DFT results

With PET-OMat-S (machine-learned potential), we obtain for RuCoSi2 in P4/mmm a volume of 11.8 Å³ per atom.
With GGA-PBEsol, we obtain for TaRuRhAl in P4mm a volume of 14.4 Å³ per atom.
Calculations on Mg2 Na1 in Cmcm, No. 63 with r²SCAN yield a volume of 25.6 Å³ per atom.
Measurements on CdS (F-43m) find a volume of 24.81 Å³/atom (diffraction). Calculations on zinc-blende CdS in F-43m with PET-OMAD-S (machine-learned potential) yield a volume of 24.7 Å³ per atom.
Calculations on Cu3Au-type PtCu3 (at a pressure of 9 GPa) with MEAM (force field) yield a volume of 12.1 Å³ per atom.
Calculations on HfNb3C4 in Pm-3m with GGA-PBEsol yield a volume of 11.3 Å³ per atom.
With PBE+D3, we obtain for Hg1 Se1 Te2 Zn2 in I-4m2, No. 119 a volume of 28.8 Å³ per atom.
Calculations on ordered BeTe0.25Se0.75 in P-43m, No. 215 with PET-OMAD-S+D3(BJ) (machine-learned potential) yield a volume of 17.6 Å³ per atom.